DFT results

## PbTiO3 (C2/m, #12)
r²SCAN+rVV10 results
computed smallest direct gap: 2.84 eV
bandgap calculated with spin–orbit coupling (SOC): 2.60 eV

## Mg6SeS5 (C2/m, #12)
r2SCAN meta-GGA results
computed smallest direct gap: 3.33 eV

## RuSi0.75Ge0.25 (P213), random alloy
HSE06 hybrid DFT results
computed smallest direct gap: 0.80 eV
computed bowing constant of the band gap: 0.19 eV

## C8H8O2 (P2_1/c, #14)
r²SCAN+rVV10 results
computed smallest direct gap: 2.94 eV

## tetragonal YOF (P4/nmm, #129)
r2SCAN meta-GGA results
computed smallest direct gap: 5.84 eV
lab value: YOF (R-3m): band gap = 7.2 eV (powder)

## Ca2IBr3 (R-3m, #166)
r²SCAN+rVV10 results
computed smallest direct gap: 4.37 eV
bandgap calculated with spin–orbit coupling (SOC): 4.17 eV

## Cu2SiS3 (Cmc2_1, #36)
r2SCAN meta-GGA results
computed smallest direct gap: 1.75 eV
lab value: Cu2SiS3 (Cc): band gap = 2.56 eV (powder)

## rhombohedral GaMo4S8
r2SCAN meta-GGA results
computed smallest direct gap: 0.42 eV

## RuSi0.5Ge0.5 (P2_13, #198), statistically disordered mixed crystal
HSE06 hybrid DFT results
computed smallest direct gap: 0.78 eV
computed bowing constant of the band gap: 0.14 eV
lab value: undoped RuSi0.5Ge0.5 (alloy, P213): band gap = 0.2 eV (electrical transport)

## Pd3PtS4 (P4_2/m, #84)
r2SCAN meta-GGA results
computed smallest direct gap: 0.18 eV
bandgap calculated with spin–orbit coupling (SOC): 0.07 eV

## β′-Gd2Mo3O12
r2SCAN meta-GGA results
computed smallest direct gap: 4.04 eV

## BiMg2MnO6 (R3, #146)
r2SCAN meta-GGA results
computed smallest direct gap: 1.22 eV
bandgap calculated with spin–orbit coupling (SOC): 0.12 eV